DFT results

* tetragonal thallium copper bromide Tl3Cu2Br6 (space group I4/mmm): r2SCAN volume 30.2 Å³ per atom
* monoclinic O6Sb2Se (space group C2/c): HSE06 volume 16.5 Å³ per atom
* CaLa2Te3 (space group P-3m1): r2SCAN+rVV10 volume 33.2 Å³ per atom
* monoclinic tin sesquioxide (Sn2O3) (space group P2_1/c): r2SCAN volume 15.4 Å³ per atom
* rhombohedral thallium molybdenum sulfide TlMo6S8 (space group R-3): r2SCAN volume 19.7 Å³ per atom
* monoclinic calcium tellurite (CaTeO3) (space group P2_1): HSE06 volume 17.7 Å³ per atom [observed: volume 17.48 Å³/atom (diffraction)]
* tetragonal calcium mercury beryllium telluride CaHg16Be15Te32 (space group I-4): HSEsol volume 27.8 Å³ per atom
* trigonal GeSnTe3 (space group P-31m): r2SCAN volume 33.4 Å³ per atom
* monoclinic O20Sb4TiV2W (space group P2): r2SCAN+rVV10 volume 12.2 Å³ per atom
* trigonal intermetallic Pt2Au (space group P-3m1): r2SCAN volume 16.0 Å³ per atom
* monoclinic C32OSi32 (space group Cm), spin-unpolarized: r2SCAN volume 10.3 Å³ per atom
* tetragonal iron monoaluminide (FeAl) (space group P4/mmm): r2SCAN volume 12.8 Å³ per atom [observed: FeAl (Pm-3m): volume 12.32 Å³/atom (diffraction)]